Calculated properties

| Crystal | Space group | Case | measured | Functional | Remark | Calculated direct band gap [eV] |
|---|---|---|---|---|---|---|
| Ge2ZrTiO6 | Pmm2 | - | - | HSE03 | - | 2.997 |
| trigonal calcium magnesium arsenide (CaMg2As2) | P-3m1, No. 164 | biaxially strained by -0.8% in the (0001) plane | - | GW (G0W0@PBE) | - | 2.454 |
| tetragonal Zn2SSe | P-4m2, No. 115 | biaxially strained by +0.75% in the (110) plane | - | HSE06@PBE | - | 2.440 |
| beta-trisilicon tetranitride | P6_3/m, No. 176 | - | Si3N4 (Fd-3m): band gap = 4.85 eV (powder, soft X-ray emission and absorption) | HSE06 | - | 6.008 |
| trigonal GeSi7C8 | P3m1, No. 156 | - | - | HSE06@PBE | - | 4.394 |
| rhombohedral ScBN2 | R3m, No. 160 | with the lattice vectors of InBN2 | - | r2SCAN | - | 2.967 |
| orthorhombic Ga5N2P3 | Imm2, No. 44 | at 3 GPa | - | LDA | doubtful: the gap is so narrow that the bands may be crossed or inverted | 0.173 |
| W2S3Se | P3m1 | - | - | HSE06@PBE | - | 1.702 |
| orthorhombic potassium aluminum zirconium oxide (KAlZr2O6) | Amm2, No. 38 | - | - | r²SCAN0 | - | 5.958 |
| monoclinic sodium lithium carbide (NaLiC2) | C2/c, No. 15 | biaxially strained by +0.75% in the (001) plane | - | PBE0@PBE | - | 5.546 |
| monoclinic hafnium zirconium titanium oxide (HfZrTi2O8) | Pm, No. 6 | uniaxial ε_[001] = +2%, ε_⊥ = 0 | - | RPBE | - | 3.401 |
| TiO2 | P42/nmc | - | TiO2 (anatase, I41/amd): smallest direct gap = 3.98 eV (experiment quoted from earlier work) | PBE | - | 2.491 |
| wurtzite indium mononitride | - | - | band gap = 0.7 eV (approximate) | HSE03 | - | 0.540 |
| MgZnO2 | P3m1 | -2% uniaxial strain along [0001] | MgZnO2 (alloy, P63mc): band gap = 4.5 eV (film) | PBE+U | - | 2.451 |
| In3GaTeSe3 | P3m1 | +1% uniaxial strain along [11-20] | - | PBE+D3(BJ) | - | 0.204 |
| ZrPtSe2Te2 | - | sheet | - | revTPSS | - | 0.687 |
| cubic strontium calcium fluoride (SrCa3F8) | Pm-3m, No. 221 | uniaxially strained by +3% along [111] | - | HSE06@PBE | - | 9.245 |
| bismuth thiobromide (BiSBr) | - | ultrathin sheet, under an in-plane biaxial strain of +1.5% | - | PBE | - | 1.790 |
| orthorhombic hafnium zirconate (HfZrO4) | Cmmm, No. 65 | shear strain of +6.75% between the [100] and [010] directions | - | HSE06@PBE | - | 5.561 |
| tetragonal hafnium germanate (HfGeO4) | I4_1/a, No. 88 | - | - | HSE06@PBE | - | 5.815 |
| tin scandium selenide (SnSc2Se4) | - | ultrathin sheet | - | HSE06 | - | 1.283 |
| cubic zinc cadmium oxide (ZnCd3O4) | P-43m, No. 215 | - | ZnCd3O4 (alloy, Fm-3m): optical gap = 2.8 eV | HSE06 | - | 1.214 |
| orthorhombic calcium lead hafnium oxide (CaPbHf2O6) | Amm2, No. 38 | - | - | GW (G0W0@PBE) | - | 4.437 |
| monoclinic indium aluminum nitride (In3AlN4) | Cm, No. 8 | - | - | PBEsol | - | 0.363 |
| tetragonal KTlTeCl6 | P4_2/mmc, No. 131 | at 1.5 GPa | - | LDA | - | 2.278 |
| tetragonal strontium hafnium tin oxide (Sr2HfSnO6) | I4/m, No. 87 | biaxially strained by -1.5% in the (001) plane | - | HSE06@PBE | - | 6.236 |
| In2GaAlP4 | P-4m2 | -1% biaxial strain in the (001) plane | - | GW (G0W0@PBE) | - | 2.016 |
| Zr2Se3S | Cm | +0.5% biaxial strain in the (100) plane | - | HSE06@PBE | - | 0.958 |
| monoclinic Hf2N2O | C2/m, No. 12 | - | - | SCAN | - | 2.629 |
| triclinic dimagnesium diborate (Mg2B2O5) | P-1, No. 2 | - | - | PBEsol+D3(BJ) | - | 5.017 |
| monoclinic sodium bismuth vanadium oxide (NaBiV2O7) | C2, No. 5 | - | - | PBEsol | - | 2.298 |
| trigonal Mo4Se5Te3 | P3m1, No. 156 | - | - | HSE06@PBE | - | 1.476 |